Calculations on AlSc2YN4 (Cm, no. 8) (+2% biaxial strain in the (001) plane) with DFT-PBEsol yield a V/N of 11.7 Å3/atom.
Calculations on NiCo2Ag (P4/mmm) with EAM (force field) yield a V/N of 12.9 Å3/atom.
Calculations on HfZr3C4 (C2/m) with DFT-PBE yield a V/N of 12.9 Å3/atom.
With PET-OMAD-S+D3(BJ) (machine-learned potential), we obtain for lithium phosphide (P6/mmm, no. 191) a V/N of 18.3 Å3/atom. Measurements on Li3P (P63/mmc) find a volume of 14.63 Å³/atom (167 K, diffraction).
Calculations on Hg3STe2 (P3m1, no. 156) (+0.75% uniaxial strain along [0001]) with DFT-PBEsol yield a V/N of 31.6 Å3/atom.
Calculations on FeMn2Ni (P2/m) with PET-OMat-S (machine-learned potential) yield a V/N of 11.1 Å3/atom.
Calculations on ordered SnSe1.5Te0.5 (P-3m1, no. 164) with DFT (LDA) yield a V/N of 26.3 Å3/atom.
Calculations on ordered Hg0.5Zn0.5S0.75Te0.25 (P3m1, no. 156) with DFT-PBE yield a V/N of 25.7 Å3/atom.
Calculations on ScPb2TaO6 (Pmm2) with DFT-PBE yield a V/N of 14.2 Å3/atom.
With PET-MAD-S 1.6 (machine-learned potential), we obtain for ordered Ti0.5Hf0.5O2 (F-43m, no. 216) a V/N of 26.9 Å3/atom.
With PET-MAD-S 1.6 (machine-learned potential), we obtain for rock-salt germanium selenide (Fm-3m, no. 225) a V/N of 22.4 Å3/atom. In the lab, GeSe (Pnma) shows a volume of 22.91 Å³/atom (diffraction).
Calculations on AlKRb2F6 (Fm-3m, no. 225) with TPSS yield a V/N of 17.1 Å3/atom.
Calculations on Os2B3C (Pmn2_1, no. 31) with MACE-MPA-0 (machine-learned potential) yield a V/N of 8.9 Å3/atom.
With GFN1-xTB (tight binding), we obtain for HfSi4C5 (P3m1, no. 156) a V/N of 12.3 Å3/atom.
Calculations on KSbS2 (C2/c, no. 15) with MACE-MPA-0 (machine-learned potential) yield a V/N of 31.4 Å3/atom.
Calculations on Al4NiCo (R-3m, no. 166) with EAM (force field) yield a V/N of 16.9 Å3/atom.
Calculations on Ge5As3 (P4/mmm) (P4/mmm order with 58% unlike pairs) with DFT-PBE yield a V/N of 20.1 Å3/atom.
With r²SCAN+rVV10, we obtain for 1T-tantalum disulfide a V/N of 19.4 Å3/atom. When TaS2 (Fmm2) is measured, the volume is 35.06 Å³/atom (diffraction).
Calculations on TiHf2TaSi4 (Pmmm) with DFT-PBE yield a V/N of 16.5 Å3/atom.
With SevenNet-0+D3(BJ) (machine-learned potential), we obtain for Pb2ZrBa3O9 (P-3m1, no. 164) a V/N of 15.8 Å3/atom.
Calculations on ordered Mg0.8Zn0.2O (I4/mmm, no. 139) with rigid-ion Morse (force field) yield a V/N of 9.4 Å3/atom.
With DFT-PBEsol, we obtain for FeCoPdNi (Pmmm) a V/N of 11.8 Å3/atom.
With DFT-PBE, we obtain for MoW2N3 (P-6m2, no. 187) a V/N of 10.3 Å3/atom.
Calculations on ReMoS2Te2 (P-6m2, no. 187) (at 6 GPa) with PBE+D3(BJ) yield a V/N of 19.0 Å3/atom.
Calculations on SnGe5 (P3m1, no. 156) with DFT-PBE yield a V/N of 25.9 Å3/atom.
With r²SCAN+D3(BJ), we obtain for Ga6Al2TeSe7 (P3m1) (at 8 GPa) a V/N of 21.7 Å3/atom.
With rev-vdW-DF2, we obtain for ZnSnO2 (Pm, no. 6) (at 1.5 GPa) a V/N of 17.2 Å3/atom.
Calculations on TaTiSi2 (P-6m2, no. 187) (-3.6% biaxial strain in the (010) plane) with DFT-PBEsol yield a V/N of 15.1 Å3/atom.
With DFT-PBE, we obtain for scandium aluminate (R32, no. 155) (-2% biaxial strain in the (0001) plane) a V/N of 10.1 Å3/atom. When unstrained ScAlO3 (Pnma) is measured, the volume is 9.30 Å³/atom (293 K, diffraction).
Calculations on rutile tin dioxide (P4_2/mnm, no. 136) (-1% biaxial strain in the (001) plane) with rigid-ion Morse (force field) yield a V/N of 11.8 Å3/atom. When unstrained SnO2 (P42/mnm) is measured, the volume is 11.92 Å³/atom (diffraction).
With DFT-r2SCAN, we obtain for W3In (Fm-3m, no. 225) a V/N of 16.7 Å3/atom.
Calculations on Cu3Ba2ScO7 (Pmmm, no. 47) with DFT-PBE yield a V/N of 13.5 Å3/atom.